DFT results

formula & symmetry & observed & method & result \\
\hline
ThGeTe$_4$ & Cmc2$_1$ & - & a calculation of effective masses (r2SCAN on HSE06+D3's structure, without spin-orbit coupling) & average hole effective mass 1.16 m_0; electron density-of-states effective mass 0.35 m_0; electron effective mass in the lightest direction 0.29 m_0; maximum directional electron effective mass 0.51 m_0; splitting between the lowest and next conduction bands at the conduction band minimum 0.19 eV; density of states effective mass of holes m$_{dh}$ 1.66 m_0 \\
thallium gallium diselenide & I4/mcm & - & a calculation of effective masses (r2SCAN on HSE06+D3's structure, without spin-orbit coupling) & average hole effective mass 0.51 m_0; electron density-of-states effective mass 0.38 m_0; electron effective mass in the lightest direction 0.29 m_0; maximum directional electron effective mass 0.45 m_0; splitting between the lowest and next conduction bands at the conduction band minimum 2.13 eV; density of states effective mass of holes m$_{dh}$ 0.91 m_0 \\
FeGa4As4Se & Cm & - & r2SCAN+rVV10, averaged at 300 K & average hole effective mass 0.56 m_0 \\
CuSi$_2$P$_3$ & Cc & - & a calculation of effective masses (r2SCAN on HSE06's structure, without spin-orbit coupling) & average hole effective mass 0.60 m_0; electron density-of-states effective mass 0.80 m_0; electron effective mass in the lightest direction 0.17 m_0; maximum directional electron effective mass 4.98 m_0; splitting between the lowest and next conduction bands at the conduction band minimum 0.74 eV; density of states effective mass of holes m$_{dh}$ 1.33 m_0 \\
Si$_2$CN$_4$ & Aea2 & - & r2SCAN+D4, averaged at 300 K & average hole effective mass 3.57 m_0 \\
Al$_7$LiSi$_2$N$_{10}$ & Pca2$_1$ & - & r2SCAN, averaged at 300 K & average hole effective mass 2.54 m_0 \\
FeTlS$_2$ & I$\bar{4}$m2 & - & r2SCAN+rVV10, averaged at 300 K & average hole effective mass 1.13 m_0 \\
Sn$_2$Rb$_2$O$_3$ & C2/c & - & r2SCAN+rVV10, averaged at 300 K & average hole effective mass 0.28 m_0 \\
CuTe2I & P21/c & - & a calculation of effective masses (r2SCAN on HSE06+D3's structure, without spin-orbit coupling) & average hole effective mass 1.25 m_0; electron density-of-states effective mass 1.65 m_0; electron effective mass in the lightest direction 0.61 m_0; maximum directional electron effective mass 1.84 m_0; splitting between the lowest and next conduction bands at the conduction band minimum 0.70 eV; density of states effective mass of holes m$_{dh}$ 4.68 m_0 \\
Cd$_2$Rb$_2$Si$_2$O$_7$ & P$\bar{3}$1m & - & r2SCAN, averaged at 300 K & average hole effective mass 2.25 m_0 \\
GaGeSe & P$\bar{3}$m1 & - & r2SCAN+rVV10, averaged at 300 K & average hole effective mass 0.42 m_0 \\
CdAs2O6 & P-31m & - & a calculation of effective masses (r2SCAN on HSE06's structure, without spin-orbit coupling) & average hole effective mass 2.21 m_0; electron density-of-states effective mass 0.29 m_0; electron effective mass in the lightest direction 0.28 m_0; maximum directional electron effective mass 0.33 m_0; splitting between the lowest and next conduction bands at the conduction band minimum 3.12 eV; density of states effective mass of holes m$_{dh}$ 8.61 m_0 \\
LaSr$_2$H$_7$ & Immm & - & r2SCAN+rVV10, averaged at 300 K & average hole effective mass 0.48 m_0 \\
mercury(II) metavanadate & C2/m & - & r2SCAN, averaged at 300 K & average hole effective mass 3.55 m_0 \\
cubic NaTaO3 & Pm-3m & - & r2SCAN+rVV10, averaged at 300 K & average hole effective mass 1.932 m_0 \\
ZrHfN$_2$S & P3m1 & - & r2SCAN, averaged at 300 K & average hole effective mass 0.49 m_0 \\
In2AsSeBr & Cmc21 & - & a calculation of effective masses (r2SCAN on HSE06's structure, without spin-orbit coupling) & average hole effective mass 0.88 m_0; electron density-of-states effective mass 0.23 m_0; electron effective mass in the lightest direction 0.18 m_0; maximum directional electron effective mass 0.41 m_0; splitting between the lowest and next conduction bands at the conduction band minimum 0.72 eV; density of states effective mass of holes m$_{dh}$ 1.83 m_0 \\
BaPb$_2$As$_2$O$_8$ & R$\bar{3}$m & - & r2SCAN, averaged at 300 K & average hole effective mass 2.70 m_0 \\
rosiaite-type strontium metaantimonate & - & - & r2SCAN+rVV10, averaged at 300 K & average hole effective mass 5.02 m_0 \\
double perovskite LuBa$_2$SbO$_6$ & - & - & a calculation of effective masses (r2SCAN on HSE06's structure, without spin-orbit coupling) & average hole effective mass 2.76 m_0; electron density-of-states effective mass 0.37 m_0; electron effective mass in the lightest direction 0.38 m_0; maximum directional electron effective mass 0.38 m_0; splitting between the lowest and next conduction bands at the conduction band minimum 0.87 eV; density of states effective mass of holes m$_{dh}$ 8.77 m_0 \\
Mn$_2$KAsSe & I4mm & - & r2SCAN, averaged at 300 K & average hole effective mass 0.48 m_0 \\
TaTlF$_6$ & R$\bar{3}$ & - & r2SCAN, averaged at 300 K & average hole effective mass 1.87 m_0 \\
AuLiS & Fddd & - & r2SCAN+D4, averaged at 300 K & average hole effective mass 0.75 m_0 \\
corundum-type gallium oxide & - & Ga2O3 (alpha (corundum, rhombohedral), R-3c): electron mass = 0.297 m_e (film, in the basal plane, infrared ellipsometry) & a calculation of effective masses (r2SCAN on HSE06's structure, without spin-orbit coupling) & average hole effective mass 1.93 m_0; electron density-of-states effective mass 0.25 m_0; electron effective mass in the lightest direction 0.26 m_0; maximum directional electron effective mass 0.26 m_0; splitting between the lowest and next conduction bands at the conduction band minimum 3.98 eV; density of states effective mass of holes m$_{dh}$ 6.85 m_0 \\
cubic cadmium peroxide & - & - & r2SCAN+rVV10, averaged at 300 K & average hole effective mass 1.21 m_0 \\
GaYGeO$_5$ & Pbam & - & r2SCAN, averaged at 300 K & average hole effective mass 5.96 m_0 \\
LuSeI & Pmmn & - & r2SCAN+D4, averaged at 300 K & average hole effective mass 0.60 m_0 \\
beta-manganese selenide & - & - & r2SCAN, averaged at 300 K & average hole effective mass 4.29 m_0 \\
NaPb2LaSe4 & I4/mmm & - & a calculation of effective masses (r2SCAN on HSE06's structure, without spin-orbit coupling) & average hole effective mass 0.21 m_0; electron density-of-states effective mass 0.39 m_0; electron effective mass in the lightest direction 0.14 m_0; maximum directional electron effective mass 0.88 m_0; splitting between the lowest and next conduction bands at the conduction band minimum 0.32 eV; density of states effective mass of holes m$_{dh}$ 0.34 m_0 \\
SiH & Pnma & - & r2SCAN+D4, averaged at 300 K & average hole effective mass 0.39 m_0 \\
Ta$_3$Ca$_2$LiO$_{10}$ & I$\bar{4}$m2 & - & r2SCAN, averaged at 300 K & average hole effective mass 3.56 m_0 \\
LiSrN & P42/mmc & - & r2SCAN+rVV10, averaged at 300 K & average hole effective mass 1.61 m_0 \\